CeK₂O₈P₂ (space group I4₁/amd) | DFT (r2SCAN) | volume 16 Å³/atom; vs lab value: volume 15.86 Å³/atom (diffraction)
B2 HfRu (space group Pm3̄m) | PBE0 | energy of formation -1.1 eV/atom; vs lab value: formation enthalpy -183.6 kJ/mol (calorimetry)
full-Heusler GaHfPd₂ | DFT (r2SCAN) | lattice constant a 6.378 Å
monoclinic germanium monophosphide, r2SCAN+rVV10 optimized structure | HISS | calculated band gap 1.4 eV; vs lab value: band gap 0.9 eV
TlAgSe2 (space group P-31m) | r²SCAN+D4 | net moment 0.0 μB/atom
tetragonal sodium tetrahydridoborate (space group P4₂/nmc) | DFT-PBEsol | volume 9 Å³/atom
Ba₃S₇Zr₂ (space group P4₂/mnm) | optB86b-vdW | energy of formation -2.0 eV/atom
MoSi2-type Al₂Os | DFT-PBEsol | lattice constant c 8.301 Å; vs lab value: a = 3.162, c = 8.302 Å (MoSi2 type)
Cs₂PdSe₈ (space group I4₁/acd) | optB86b-vdW | energy of formation -0.5 eV/atom
AsNb₂Rb₃Se₁₁ (space group Cc) | DFT-PBE | calculated least direct gap 1.26 eV
antifluorite rubidium(I) oxide (space group Fm3̄m) | optB88-vdW | energy of formation -1.2 eV/atom; vs lab value: formation enthalpy -78.9 kcal/mol (marked doubtful in source)
As₂Mn₂Sr (space group P3̄m1) | r²SCAN0 | calculated band gap 2.1 eV
demicheleite-(Cl) (bismuth thiochloride) | PBE0 (remark: it relaxed far from the starting structure) | volume 29 Å³/atom; vs lab value: volume 25.79 Å³/atom (diffraction)
stibnite diantimony trisulfide (space group Pnma) | r²SCAN+rVV10, corrected for spin-orbit coupling | calculated least direct gap 1.48 eV; vs lab value: smallest direct gap 1.72 eV (single crystal, direct, optical absorption)
scheelite-type calcium molybdenum oxide (space group I4₁/a), with r2SCAN cell and atomic positions | G₀W₀@PBE | calculated band gap 5.6 eV; vs lab value: band gap 3.79 eV (tetragonal scheelite, powder, UV-vis diffuse reflectance)
CdCl2-type nickelous iodide (space group R3̄m) | PBE0 | lattice constant a 3.970 Å | lattice constant c 22.304 Å; vs lab value: a = 3.929, c = 19.811 Å
half-Heusler MnPtSn (space group F-43m) | DFT (r2SCAN) | lattice constant a 6.213 Å; vs lab value: a = 6.263 Å (diffraction)
B2 titanium nickelide | r²SCAN+D3 | spin moment of Ti 0.00 μB | spin moment of Ni 0.00 μB
Ag₂KPS₄ (space group I4̄2m), with r2SCAN cell and atomic positions | G₀W₀@HSE06 | calculated least direct gap 3.49 eV
beta-gallium sesquiselenide | optB88-vdW | volume 26 Å³/atom; vs lab value: volume 24.56 Å³/atom (diffraction)
B2 IrY (space group Pm3̄m) | vdW-DF2 | spin moment of Ir 0.00 μB
Ca4GdO(BO3)3 (space group Cm) | vdW-DF-cx | energy of formation -3.1 eV/atom
strontiofluorite (strontium difluoride) | DFT (r2SCAN) | isotropic shear modulus 36.3 GPa | isotropic Young's modulus 93.7 GPa | isotropic Poisson's ratio 0.293 | elastic constant C11 129 GPa | elastic constant C12 48.5 GPa | elastic constant C13 48.5 GPa; vs lab value: shear modulus 34.9 GPa (260 K, Hill average of single-crystal elastic constants), Young's modulus 85 GPa (single crystal), Poisson's ratio 0.29, C11 124.6 GPa (single crystal, 300 K), C12 45 GPa
scheelite-type sodium metaperiodate | BLYP | volume 16 Å³/atom; vs lab value: volume 14.18 Å³/atom (diffraction)
tetragonal perovskite barium metatitanate | AM05 | calculated least direct gap 2.29 eV; vs lab value: smallest direct gap 3.05 eV (298 K, optical absorption)
chalcopyrite silver indium disulfide | PBE0 | volume 25 Å³/atom; vs lab value: volume 24.16 Å³/atom (diffraction)
chalcopyrite cadmium tin diarsenide | r²SCAN+D4 | longitudinal speed of sound 4.02 km/s | transverse speed of sound 2.14 km/s | Debye temperature 232 K; vs lab value: transverse speed of sound 2.06 km/s, Debye temperature 228 K (chalcopyrite, ceramic, calorimetric, heat capacity)
B2 CoAl (space group Pm-3m) | HSEsol | isotropic shear modulus 140 GPa | isotropic Young's modulus 312 GPa | isotropic Poisson's ratio 0.118 | elastic constant C11 291 GPa | elastic constant C12 58.5 GPa | elastic constant C13 58.5 GPa; vs lab value: Young's modulus 300 GPa
xenotime terbium(III) phosphate | RPBE (remark: the highest polar mode's) | TO phonon at Γ 988 cm⁻¹
monoclinic strontium monoaluminate, with r2SCAN cell and atomic positions | CAM-B3LYP | calculated band gap 9.1 eV; vs lab value: optical gap 6.5 eV (onset of fundamental absorption in VUV spectra)
AuEuSb (space group P6₃/mmc) | DFT (r2SCAN) | energy of formation -1.0 eV/atom
ThCr2Si2-type As₂LaPd₂ | r²SCAN+D4 | longitudinal speed of sound 4.49 km/s | transverse speed of sound 2.23 km/s | Debye temperature 276 K; vs lab value: Debye temperature 261 K (calorimetric, low-temperature specific heat)